First-principles data

Task: estimate the PBEsol result for GaAlAsSb (Pm).
Answer: unit-cell parameter a 7.228 angstrom, b-axis lattice constant 4.184 angstrom and lattice constant c 13.85 angstrom

Task: estimate the PBEsol result for a cobalt-for-silicon substitution (next to 4 Sn) in Si3GeSn2 (Imm2) (1 of 15 replaced).
Answer: unit-cell parameter a 4.050 angstrom, b-axis lattice constant 4.069 angstrom, lattice constant c 17.87 angstrom, ⟨d_NN⟩ (dopant site, 4-fold coordination) 2.420 angstrom and atomic volume change ΔΩ/Ω_0 -1.252 %

Task: estimate the PBE result for MgI2O6 (P21).
Answer: unit-cell parameter a 5.545 angstrom, b-axis lattice constant 5.423 angstrom, lattice constant c 9.427 angstrom and interaxial angle β in the conventional cell 90.34 deg
Experimentally, it has a = 10.947, b = 5.135, c = 10.967 Å (powder X-ray diffraction, on the paper's own axes).

Q: What does r2SCAN give for ZrTa2C3 (P2/m)?
A: The unit-cell parameter a is 5.559 angstrom, the b-axis lattice constant is 3.211 angstrom and the lattice constant c is 7.864 angstrom.

Task: estimate the r2SCAN result for alpha-strontium disilicide.
Answer: unit-cell parameter a 6.539 angstrom, volumetric mass density 3.416 g cm⁻³, mean NN distance 2.682 angstrom and shortest interatomic distance 2.390 angstrom
Experimentally, it has a = 6.535 Å (SrSi2 type, cubic) and a density of 3.35 g/cm³ (cubic).

Task: estimate the PBE result for V2HfTa2C5 (Imm2).
Answer: unit-cell parameter a 3.121 angstrom, b-axis lattice constant 4.405 angstrom, lattice constant c 15.55 angstrom, volumetric mass density 10.91 g cm⁻³, mean NN distance 2.177 angstrom and shortest interatomic distance 2.153 angstrom

Q: What does PBEsol give for a mercury-for-indium substitution (6-fold site) in InGaO3 (Cm) (1 of 6 replaced)?
A: The unit-cell parameter a is 12.44 angstrom, the b-axis lattice constant is 3.257 angstrom, the lattice constant c is 6.078 angstrom, the ⟨d_NN⟩ (dopant site, 6-fold coordination) is 2.271 angstrom and the atomic volume change ΔΩ/Ω_0 is 0.865 %.

Q: What does PBEsol give for an antimony-for-tin substitution in SnSi2Ge3 (P3m1) (1 of 4 replaced)?
A: The unit-cell parameter a is 4.061 angstrom, the lattice constant c is 9.968 angstrom, the ⟨d_NN⟩ (dopant site, 4-fold coordination) is 2.633 angstrom and the atomic volume change ΔΩ/Ω_0 is 0.307 %.

Task: estimate the PBEsol result for a lead-for-silicon substitution in LaCuSi (P63/mmc) (1 of 8 replaced).
Answer: unit-cell parameter a 4.248 angstrom, lattice constant c 8.170 angstrom, ⟨d_NN⟩ (dopant site, 3-fold coordination) 2.629 angstrom and atomic volume change ΔΩ/Ω_0 2.674 %

Q: What does PBE give for Zr2NbMoC4 (C2/m)?
A: The unit-cell parameter a is 10.73 angstrom, the b-axis lattice constant is 3.212 angstrom, the lattice constant c is 5.565 angstrom, the volumetric mass density is 7.373 g cm⁻³, the mean NN distance is 2.252 angstrom and the interaxial angle β in the conventional cell is 99.90 deg.

Q: What does PBE give for ordered Ga0.5Al0.5 (Aem2)?
A: The unit-cell parameter a is 4.577 angstrom, the b-axis lattice constant is 4.473 angstrom, the lattice constant c is 7.832 angstrom, the volumetric mass density is 4.007 g cm⁻³, the mean NN distance is 2.535 angstrom and the average nearest-neighbor distance around Al (CN = 7) is 2.717 angstrom.

Q: What does PBE give for a hafnium-for-titanium substitution (next to 4 Li and 8 Ti) in Ti2AgLi (P4mm) (dopant: Hf, 12.5%)?
A: The unit-cell parameter a is 2.930 angstrom, the lattice constant c is 8.263 angstrom, the ⟨d_NN⟩ (dopant site, 12-fold coordination) is 2.990 angstrom and the atomic volume change ΔΩ/Ω_0 is 1.806 %.

Q: What does PBE give for PdNiAlBi (Pmn21)?
A: The unit-cell parameter a is 4.179 angstrom, the b-axis lattice constant is 6.354 angstrom, the lattice constant c is 5.279 angstrom, the volumetric mass density is 9.503 g cm⁻³, the mean NN distance is 2.600 angstrom and the shortest interatomic distance is 2.549 angstrom.

Q: What does PBEsol give for TiIrSi2 (P21/m)?
A: The unit-cell parameter a is 4.643 angstrom, the b-axis lattice constant is 3.992 angstrom and the lattice constant c is 6.105 angstrom.

Q: What does LDA give for GaAl5N5P (P3m1)?
A: The unit-cell parameter a is 3.185 angstrom and the lattice constant c is 15.78 angstrom.

Task: estimate the PBEsol result for GeSi5 (C2/m).
Answer: unit-cell parameter a 6.678 angstrom, b-axis lattice constant 11.57 angstrom and lattice constant c 6.375 angstrom

Task: estimate the PBE result for GeSi2O6 (C2).
Answer: unit-cell parameter a 8.807 angstrom, b-axis lattice constant 5.005 angstrom and lattice constant c 5.576 angstrom

Q: What does PBE+D3(BJ) give for TiSnTe4 (P2/m)?
A: The unit-cell parameter a is 6.181 angstrom, the b-axis lattice constant is 3.831 angstrom and the lattice constant c is 7.274 angstrom.

Q: What does PBE give for ordered Hf0.25Ti0.75N (R-3m)?
A: The unit-cell parameter a is 3.069 angstrom and the lattice constant c is 29.88 angstrom.

Q: What does PBE+D3(BJ) give for a bismuth-for-tellurium substitution (next to 3 Mo) in TaMoS2Te2 (P3m1) (dopant: Bi, 25%)?
A: The unit-cell parameter a is 3.381 angstrom, the lattice constant c is 12.88 angstrom, the ⟨d_NN⟩ (dopant site, 3-fold coordination) is 2.977 angstrom and the atomic volume change ΔΩ/Ω_0 is 0.228 %.

Q: What does PBEsol give for HfFeSe (F-43m)?
A: The unit-cell parameter a is 5.738 angstrom, the volumetric mass density is 11.02 g cm⁻³, the mean NN distance is 2.485 angstrom and the shortest interatomic distance is 2.485 angstrom.

Task: estimate the PBE result for a gallium-for-zinc substitution in ilmenite-type zinc metagermanate (R-3) (1 of 8 replaced).
Answer: unit-cell parameter a 5.072 angstrom, lattice constant c 14.09 angstrom, ⟨d_NN⟩ (dopant site, 3-fold coordination) 1.979 angstrom and atomic volume change ΔΩ/Ω_0 1.085 %

Task: estimate the PBE result for NbMoCN (P3m1).
Answer: unit-cell parameter a 2.967 angstrom and lattice constant c 5.526 angstrom

Q: What does PBEsol give for CuZn (R-3m)?
A: The unit-cell parameter a is 4.111 angstrom, the lattice constant c is 5.066 angstrom, the volumetric mass density is 8.662 g cm⁻³, the mean NN distance is 2.519 angstrom and the average nearest-neighbor distance around Zn (CN = 8) is 2.523 angstrom.
Experimentally, CuZn (zhanghengite, Pm-3m) has a density of 8.32 g/cm³ (calculated from X-ray cell).